According to GGA-PBEsol, orthorhombic ordered Hf0.25Zr0.75O2 in Amm2 (remark: doubtful) has a hole mass (harmonic mean over directions) of 1.718 m_e.
At the PET-OMAD-S (machine-learned potential) level, monoclinic TiTa4NbC6 (titanium tantalum niobium carbide) in Cm (-3% uniaxial deformation along [010]) shows an energy relative to the unstrained cell of 11.69 meV/atom and a uniaxial stress, positive in tension of -11.78 GPa.
According to PBE+SOC, cubic ordered Al0.75Ga0.25Sb in P-43m (at 1.5 gigapascals) has a calculated smallest direct gap of 0.484 eV.
According to optB86b-vdW, TiWCu2 in Pmm2 has a volume of 14.0 Å³ per atom.
At the GGA-PBEsol level, tetragonal LiMgAs (lithium magnesium arsenide) in P4/nmm shows a bulk modulus of 53 GPa.
According to GGA-PBEsol, Nb2VRe in P2/m has a lattice constant a of 2.755 Å, a lattice constant b of 4.424 Å, a lattice constant c of 5.178 Å, a density of 11.32 g/cm³, a mean distance to the nearest neighbour of 2.695 Å and a β of the conventional cell of 100.6 °.
At the PET-OMAD-S (machine-learned potential) level, orthorhombic CGeSi8 in Imm2 (+2.25% shear, axes [010] and [100]) shows an energy relative to the unstrained cell of 1.201 meV/atom and a shear stress of 0.924 GPa.
At the GGA-PBE level, rhombohedral double perovskite Ba2BiO6Ta ((0001) in-plane biaxial strain of +2%) shows a strain normal to the (0001) plane of -1.710 %.
According to GW (G₀W₀@LDA), tetragonal KCuTiN2 (potassium copper titanium nitride) in P-4m2 ((001) in-plane biaxial strain of +1%) has a calculated smallest direct gap of 2.076 eV.
At the r²SCAN level, RuPdGe in P4/nmm (remark: doubtful) shows a largest spin moment on one atom of 1.205 μB.
At the GGA-PBEsol level, rhombohedral ordered Ta0.5Nb0.5Si in R-3m shows an energy of formation of -0.16 eV per atom.
At the SevenNet-l3i5 (machine-learned potential) level, TiMoN in P3m1 shows a lowest optical phonon at the zone centre (negative if imaginary) of 167.4 cm⁻¹.
At the LDA level, tetragonal CoNiSi4 (cobalt nickel silicide) in P4/mmm (at 6 gigapascals) shows a lowest optical phonon at the zone centre (negative if imaginary) of 195.4 cm⁻¹.
In experiments on O2Ti (P42/mnm), the electronic permittivity is 6.34 (average over crystal directions), the refractive index is 2.6 (rutile, single crystal, at 1000 nm) and the size of the birefringence is 0.287 (rutile, at 589 nm). According to r2SCAN+D3(BJ), rutile (O2Ti) has a lowest optical phonon at the zone centre (negative if imaginary) of 87.00 cm⁻¹, a mean electronic relative permittivity of 6.992, a long-wavelength refractive index (mean over directions) of 2.644 and a birefringence (extraordinary less ordinary index) of 0.221.
At the HSE level, rhombohedral Au6CdZrSe6 (gold cadmium zirconium selenide) in R3 ((0001) in-plane biaxial strain of +1.5%) (remark: doubtful: the step to a band edge, which was taken from another method's bands, may not hold here) shows a calculated band gap of 1.11 eV.
Experimentally, HfO2 (monoclinic, P21/c) has a band gap of 5.8 eV. At the PBE0@PBE level, cubic HfO2 in Fm-3m shows a calculated band gap of 6.27 eV.
According to GGA-PBEsol, tetragonal ScGa2AlN4 (scandium gallium aluminum nitride) in P-42m has a lattice constant a of 4.579 Å, a lattice constant c of 4.516 Å, a density of 4.689 g/cm³ and a mean distance to the nearest neighbour of 1.942 Å.
When unstrained GaAs (F-43m) is measured, the highest zone-centre phonon is 267.5 cm⁻¹ (zone-centre TO phonon). At the PBE+D3(BJ) level, GaAs (gallium arsenide) (-4.5% uniaxial deformation along [111]) (remark: without LO-TO splitting) shows a top optical phonon of 283 cm⁻¹.
According to GGA-PBE, cubic MgZnSc4O8 (magnesium zinc scandium oxide) in F-43m has a mean electron mass of 0.58 electron masses.
At the r²SCAN level, monoclinic Ge3Ni3RuSi in Pm shows a density of 8.141 g/cm³, a mean distance to the nearest neighbour of 2.351 Å, a lattice constant a of 5.502 Å, a lattice constant b of 3.172 Å, a lattice constant c of 6.114 Å and a β of the conventional cell of 90.14 °.
According to GGA-PBE, orthorhombic Ge3NaP3 in Pmc2_1 ((001) in-plane biaxial strain of -2%) (remark: doubtful) has a hole mass (harmonic mean over directions) of 0.794 m_e.
According to GGA-PBEsol, rhombohedral ZrCoN2 (zirconium cobalt nitride) in R-3m (remark: not the ground state) has a calculated band gap of 0.00 eV.
At the r2SCAN+D3(BJ)-ATM level, monoclinic B6N5P in Cm shows a mean electron mass of 0.44 electron masses.
At the GGA-PBE level, CaSnZr2O6 in P4/mmm (remark: doubtful) shows a mean electron mass of 0.72 electron masses.
According to r²SCAN, rhombohedral ScAlO3 (scandium aluminum oxide) in R3m has an energy of formation of -3.31 eV per atom.
At the PET-OMat-S (machine-learned potential) level, monoclinic NaFeO2 (sodium iron oxide) in C2/m (uniaxial [001] strain of +2%, laterally clamped) (remark: doubtful) shows an energy relative to the unstrained cell of 2.322 meV/atom and a uniaxial stress, positive in tension of 3.311 GPa.
According to GGA-PBE, orthorhombic Pd-Pt-Sn compound PdPtSn8 in C222 (+3% uniaxial deformation along [100]) (remark: doubtful) has a density of states within about 0.2 eV of the Fermi level of 0.435 states/eV per atom and an energy relative to the unstrained cell of 5.447 meV/atom.
At the GGA-PBEsol level, Pb2PTaO6 in Amm2 shows a volume of 14.2 Å³ per atom.
At the GGA-PBEsol level, rhombohedral KVSe2 (potassium vanadium selenide) in R3m shows a volume of 22.9 Å³ per atom.
According to r²SCAN, orthorhombic InCl (indium chloride) in Cmcm (uniaxial [010] strain of +2.4%, laterally clamped) has a calculated band gap of 1.12 eV.
At the GGA-PBEsol level, tetragonal BaCaNb2O6 (barium calcium niobium oxide) in P4/mmm ((001) in-plane biaxial strain of -4.5%) shows an energy relative to the unstrained cell of 79.28 meV/atom and a mean in-plane stress, positive in tension of -24.32 GPa.
At the PET-OMat-S+D3(BJ) (machine-learned potential) level, SrScGeH in P3m1 (on the lattice of SrAlGeH) shows an elastic constant C11 of 118.2 GPa, an elastic constant C12 of 80.83 GPa, an elastic constant C13 of 79.50 GPa, an elastic constant C33 of -1.66 GPa and an elastic constant C44 of 42.91 GPa.